PBE+D3 gives AlCl3 (aluminum trichloride) in C2/m, no. 12 ((001) in-plane biaxial strain of +1.5%, no out-of-plane cell relaxation) an energy difference ΔE with respect to the unstrained lattice of 3.016 meV atom⁻¹ and a direction-averaged in-plane stress σ_ip (positive for tension) of 1.345 GPa. rVV10 predicts that MoSnZr2S8 in P2/m, no. 10 has a formation energy per atom of -1.11 eV atom⁻¹. DFT-LDA gives Th2N2Te in I4/mmm, no. 139 an average volume per atom of 21.0 Å³/atom. When it is measured, the volume is 21.81 Å³/atom (diffraction). GGA-PBEsol predicts that NbMo in Cmmm has an average DOS within approximately ±0.2 eV of the Fermi level of 0.616 states/eV per atom, an average electron speed at the Fermi level of 7.808 10⁵ m/s and an energy relative to the Cmm2 phase of -14.34 meV atom⁻¹.